First-principles data

| Crystal | Symmetry | experiment | Functional | Remark | Result |
|---|---|---|---|---|---|
| monoclinic Rb₂SmTmO₄ | P2/m, No. 10 | - | hybrid DFT (HSE06) | 4f levels left out | calculated direct band gap 4.95 eV |
| triclinic Y₆O₅F₈ | P1, No. 1 | - | DFT (r2SCAN) | - | calculated direct band gap 5.46 eV |
| triclinic CrVO₃ | P1̄, No. 2 | - | hybrid DFT (HSE06) | - | calculated direct band gap 2.63 eV |
| orthorhombic CrSbSe₃ | Pnma, No. 62 | band gap 0.7 eV (polycrystal, resistivity against temperature) | hybrid DFT (HSE06) | - | calculated direct band gap 1.52 eV; calculated SOC-corrected band gap 1.19 eV |